Calculated properties

PBE run on B1 tantalum(IV) carbide finished: formation energy = -0.65 eV/atom [measured: formation enthalpy -144.1 kJ/mol (298 K)]
PET-OMAD-S (machine-learned potential) run on Au4In7Sb [Amm2] (remark: without LO-TO splitting) finished: highest zone-center phonon = 147 cm-1
LDA run on Mg6S5Se [P3m1] finished: formation energy = -1.39 eV/atom
r²SCAN run on Pt2Si3 [P63/mmc], +2.4% biaxial strain in the (0001) plane finished: density of states within about 0.2 eV of the Fermi level = 0.264 states/eV per atom, energy relative to the unstrained cell = 19.39 meV/atom, mean in-plane stress, positive in tension = 7.813 GPa
PBE+U run on Li4Ti5Mn3O16 (lithium titanium manganese oxide) [No. 8] finished: formation energy = -2.89 eV/atom
PBEsol+D3 run on MgSnO2 (magnesium tin oxide) [No. 99] finished: formation energy = -1.84 eV/atom
PBE run on intermetallic AgCuAl2 [No. 25] finished: volume = 15.4 Å³/atom
HSE06 run on Sn6MgZnO8, sheet, +1% biaxial strain in its plane (remark: doubtful) finished: electron affinity = 1.88 eV
MACE-MPA-0 (machine-learned potential) run on spinel zinc gallium oxide [No. 227], +3% [111] uniaxial strain finished: volume = 11.0 Å³/atom
PBEsol run on manganese monotelluride [No. 225], biaxially strained by +1% in the (111) plane (remark: not the ground state) finished: density of states at the Fermi level = 0.738 states/eV per atom, mean Fermi velocity = 5.237 10⁵ m/s, spin polarisation near the Fermi level = -34.37 %, largest spin moment on one atom = 3.913 μB, energy relative to the unstrained cell = 1.205 meV/atom, mean in-plane stress, positive in tension = 0.844 GPa [measured: unstrained MnTe (NiAs type, P63/mmc): ordered moment 5 μB (for Mn)]
rev-vdW-DF2 run on SnZnO2 [Cmc21] finished: electron effective mass = 0.23 m_e
revTPSS run on CsLuHf2O6 (cesium lutetium hafnium oxide) [No. 25] finished: theoretical smallest direct gap = 4.314 eV
PET-MAD-S 1.6 (machine-learned potential) run on Ga6P2AsSb3 [No. 6] finished: volume = 24.8 Å³/atom
LDA run on ordered NiGe0.25Si0.75 [No. 146], biaxially strained by -0.5% in the (0001) plane finished: volume = 11.1 Å³/atom
rSCAN run on Cs2PtC2 (cesium platinum carbide) [No. 164] finished: theoretical smallest direct gap = 1.383 eV
PBE run on GdNiSb [F-43m] finished: magnetic moment = 2.33 μB/atom
PBEsol run on mercury oxide [No. 216] finished: formation energy = -0.23 eV/atom [measured: HgO (yellow, orthorhombic, Pnma): formation enthalpy -90.83 kJ/mol (298 K)]
PBE0@PBE run on AgBP2S6, atomically thin sheet, biaxial in-plane strain ε = -0.75% finished: ionization potential = 6.77 eV
PBE run on intermetallic TaTiRu2 [No. 123], [110]–[001] shear strain: +4.5% finished: mean Fermi velocity = 3.321 10⁵ m/s, energy relative to the unstrained cell = 8.795 meV/atom, shear stress = 4.099 GPa
PBE+D3(BJ) run on ZrCdO2Br2 [No. 99], at 2 GPa (remark: doubtful) finished: hole mass (harmonic mean over directions) = 1.544 m_e
PET-OMat-S (machine-learned potential) run on lithium ditungstate [No. 2], biaxially strained by -1% in the (001) plane finished: volume = 12.9 Å³/atom [measured: unstrained Li2W2O7 (P-1): volume 12.26 Å³/atom (diffraction)]
PBE run on Sn2Rb2H5Br [No. 123], at 4 GPa finished: change in volume = -14.76 %
HSE06 run on Ga2In3P2As3 [No. 160] finished: theoretical band gap = 0.66 eV
PBEsol run on Ba3Al2HfO8 (barium aluminum hafnium oxide) [No. 8] finished: mean distance from the Hf site to its 5 nearest neighbours = 2.223 Å